When orthorhombic Ba1 O9 Sr2 Ti3 (Cmmm) is calculated with rigid-ion Morse (force field), the VRH shear modulus G is 92.17 GPa and the polycrystalline Young's modulus (Hill) is 233.4 GPa.
When Ca2AlNbO6 (P4/mmm) is calculated with MACE-MPA-0 (machine-learned potential), the VRH shear modulus G is 92.67 GPa, the polycrystalline Young's modulus (Hill) is 237.3 GPa, the elastic constant C11 is 358.5 GPa, the elastic constant C12 is 100.2 GPa, the elastic constant C13 is 103.6 GPa and the elastic constant C33 is 294.4 GPa.
We ran PET-OMAD-S (machine-learned potential) on B2 ScRu (Pm-3m) and found that its VRH shear modulus G is 48.80 GPa, its polycrystalline Young's modulus (Hill) is 131.3 GPa, its elastic constant C11 is 227.2 GPa, its elastic constant C12 is 98.07 GPa, its elastic constant C44 is 40.43 GPa and its Voigt-Reuss-Hill Poisson ratio ν_VRH is 0.345. Measurements on it find a Young's modulus of 155 GPa (B2).
When orthorhombic As1 Br1 Cd1 Sr1 (Pmm2) is calculated with DFT (PBEsol) (remark: doubtful), the VRH shear modulus G is 8.20 GPa, the polycrystalline Young's modulus (Hill) is 21.59 GPa, the Voigt-Reuss-Hill Poisson ratio ν_VRH is 0.317, the polycrystalline P-wave velocity is 2.486 km s⁻¹, the speed of sound (shear waves, polycrystal) is 1.287 km s⁻¹ and the Debye temperature from elastic constants is 138.4 K.
When orthorhombic C5 Nb1 Si4 (Imm2) is calculated with MACE-MPA-0 (machine-learned potential), the VRH shear modulus G is 112.4 GPa and the polycrystalline Young's modulus (Hill) is 282.8 GPa.
We ran DFT (PBEsol) on monoclinic Al1 N4 Sc1 Y2 (P2/m) and found that its VRH shear modulus G is 117.6 GPa, its polycrystalline Young's modulus (Hill) is 292.2 GPa, its Voigt-Reuss-Hill Poisson ratio ν_VRH is 0.242, its polycrystalline P-wave velocity is 8.111 km s⁻¹ and its speed of sound (shear waves, polycrystal) is 4.731 km s⁻¹.
We ran MACE-MPA-0 (machine-learned potential) on monoclinic C5 Ta3 W3 (Cm) and found that its VRH shear modulus G is 136.1 GPa, its polycrystalline Young's modulus (Hill) is 350.7 GPa, its Voigt-Reuss-Hill Poisson ratio ν_VRH is 0.288, its polycrystalline P-wave velocity is 5.524 km s⁻¹, its speed of sound (shear waves, polycrystal) is 3.013 km s⁻¹ and its Debye temperature from elastic constants is 441.7 K.
We ran MACE-MPA-0 (machine-learned potential) on tetragonal B1 C1 Zr2 (P4/mmm) and found that its VRH shear modulus G is 128.3 GPa, its polycrystalline Young's modulus (Hill) is 318.9 GPa, its elastic constant C11 is 388.0 GPa, its elastic constant C12 is 149.1 GPa, its elastic constant C13 is 99.13 GPa and its elastic constant C33 is 393.6 GPa.
When hexagonal diamond Si (P63/mmc) is calculated with SCC-DFTB (tight binding), the VRH shear modulus G is 61.86 GPa, the polycrystalline Young's modulus (Hill) is 153.3 GPa, the energy relative to the diamond cubic phase is 9.84 meV atom⁻¹, the Voigt-Reuss-Hill Poisson ratio ν_VRH is 0.239 and the Vickers hardness H_V from an empirical formula is 9.341 GPa. When Si (Fd-3m) is measured, the shear modulus is 66.2 GPa. When Si (cubic, Fd-3m) is measured, the Knoop hardness is 1150 kgf/mm², or 11.28 GPa (298 K). When Si (diamond cubic, Fd-3m) is measured, the Young's modulus is 179 GPa (298 K). When Si (diamond, Fd-3m) is measured, the Poisson's ratio is 0.22 (single crystal).
When monoclinic Hg3 Mg1 Se8 Ti2 (C2) is calculated with PET-OMAD-S+D3(BJ) (machine-learned potential), the VRH shear modulus G is 12.45 GPa, the polycrystalline Young's modulus (Hill) is 33.44 GPa, the Voigt-Reuss-Hill Poisson ratio ν_VRH is 0.343, the polycrystalline P-wave velocity is 2.840 km s⁻¹, the speed of sound (shear waves, polycrystal) is 1.389 km s⁻¹ and the Debye temperature from elastic constants is 159.1 K.
We ran PET-MAD-S 1.6 (machine-learned potential) on orthorhombic C1 Ge1 Sn2 (Pmn21) and found that its VRH shear modulus G is 44.92 GPa and its polycrystalline Young's modulus (Hill) is 113.2 GPa.
When monoclinic La1 Lu1 O8 Ta2 (C2) is calculated with MACE-MPA-0 (machine-learned potential), the VRH shear modulus G is 60.61 GPa, the polycrystalline Young's modulus (Hill) is 159.4 GPa, the Voigt-Reuss-Hill Poisson ratio ν_VRH is 0.315, the polycrystalline P-wave velocity is 5.119 km s⁻¹, the speed of sound (shear waves, polycrystal) is 2.661 km s⁻¹ and the Debye temperature from elastic constants is 377.1 K.
We ran r2SCAN+D3(BJ) on zinc blende AlP and found that its VRH shear modulus G is 52.24 GPa, its polycrystalline Young's modulus (Hill) is 132.1 GPa, its elastic constant C11 is 140.1 GPa, its elastic constant C12 is 69.87 GPa and its elastic constant C44 is 68.20 GPa.
We ran PET-OMat-S (machine-learned potential) on Nb4CN3 (Pm-3m) (on the lattice of Hf4CN3) and found that its VRH shear modulus G is 102.0 GPa, its polycrystalline Young's modulus (Hill) is 265.3 GPa, its elastic constant C11 is 427.9 GPa, its elastic constant C12 is 117.2 GPa, its elastic constant C44 is 76.56 GPa and its Voigt-Reuss-Hill Poisson ratio ν_VRH is 0.300.
When trigonal Cr1 Mo1 N2 (P-3m1) is calculated with MACE-MPA-0 (machine-learned potential), the VRH shear modulus G is 191.5 GPa, the polycrystalline Young's modulus (Hill) is 497.2 GPa, the elastic constant C11 is 628.1 GPa, the elastic constant C12 is 268.4 GPa, the elastic constant C13 is 291.7 GPa and the elastic constant C33 is 755.3 GPa.
We ran DFT (PBEsol) on PbSe (Fm-3m) (on the lattice of PbS) and found that its VRH shear modulus G is 36.02 GPa, its polycrystalline Young's modulus (Hill) is 94.24 GPa, its elastic constant C11 is 212.2 GPa, its elastic constant C12 is 16.83 GPa, its elastic constant C44 is 15.65 GPa and its Voigt-Reuss-Hill Poisson ratio ν_VRH is 0.308. As measured, unstrained PbSe (Fm-3m) has a shear modulus of 26.2 GPa (isotropic average of measured elastic constants), a C12 of 19 GPa (300 K) and a Poisson's ratio of 0.28. As measured, unstrained PbSe (clausthalite, Fm-3m) has a Young's modulus of 66.9 GPa. As measured, unstrained PbSe (cubic, Fm-3m) has a C11 of 117.8 GPa (single crystal, 298 K). As measured, unstrained PbSe (rock salt, Fm-3m) has a C44 of 15.9 GPa (298 K).
When Co2AlCu (P-6m2) is calculated with MACE-MPA-0 (machine-learned potential), the VRH shear modulus G is 64.75 GPa, the polycrystalline Young's modulus (Hill) is 169.7 GPa, the elastic constant C11 is 230.2 GPa, the elastic constant C12 is 125.1 GPa, the elastic constant C13 is 86.36 GPa and the elastic constant C33 is 287.1 GPa.
When LaFeS3 (Pm-3m) is calculated with SevenNet-0 (machine-learned potential), the VRH shear modulus G is 20.12 GPa, the polycrystalline Young's modulus (Hill) is 55.89 GPa, the elastic constant C11 is 115.5 GPa, the elastic constant C12 is 68.23 GPa and the elastic constant C44 is 18.08 GPa.
We ran PET-OMAD-S (machine-learned potential) on CdZn5S3Te3 (P3m1) and found that its VRH shear modulus G is 23.26 GPa, its polycrystalline Young's modulus (Hill) is 61.17 GPa, its elastic constant C11 is 85.50 GPa, its elastic constant C12 is 39.68 GPa, its elastic constant C13 is 33.64 GPa and its elastic constant C33 is 113.5 GPa.
When PdNi3SiGe3 (Pm) is calculated with MACE-MPA-0 (machine-learned potential), the VRH shear modulus G is 54.31 GPa, the polycrystalline Young's modulus (Hill) is 143.2 GPa, the Voigt-Reuss-Hill Poisson ratio ν_VRH is 0.319, the polycrystalline P-wave velocity is 5.093 km s⁻¹, the speed of sound (shear waves, polycrystal) is 2.628 km s⁻¹ and the Debye temperature from elastic constants is 363.9 K.
We ran PET-OMat-S+D3(BJ) (machine-learned potential) on rhombohedral In1 S1 (R3m) and found that its VRH shear modulus G is 17.60 GPa, its polycrystalline Young's modulus (Hill) is 43.90 GPa, its elastic constant C11 is 73.29 GPa, its elastic constant C12 is 19.04 GPa, its elastic constant C13 is 12.21 GPa and its elastic constant C33 is 40.02 GPa.
When Ga6AlP2As5 (Cm) is calculated with GFN1-xTB (tight binding), the VRH shear modulus G is 29.97 GPa, the polycrystalline Young's modulus (Hill) is 76.62 GPa, the Voigt-Reuss-Hill Poisson ratio ν_VRH is 0.279, the Vickers hardness H_V from an empirical formula is 4.525 GPa, the polycrystalline P-wave velocity is 4.656 km s⁻¹ and the speed of sound (shear waves, polycrystal) is 2.580 km s⁻¹.
When trigonal Mg1 Se2 Zn1 (P3m1) is calculated with DFT-LDA, the VRH shear modulus G is 18.01 GPa, the polycrystalline Young's modulus (Hill) is 49.06 GPa and the ΔE relative to R-3m is -42.41 meV atom⁻¹.
We ran optB88-vdW on cubic perovskite PbSnO3 and found that its VRH shear modulus G is 80.84 GPa, its polycrystalline Young's modulus (Hill) is 202.2 GPa, its elastic constant C11 is 241.0 GPa, its elastic constant C12 is 82.14 GPa and its elastic constant C44 is 81.78 GPa.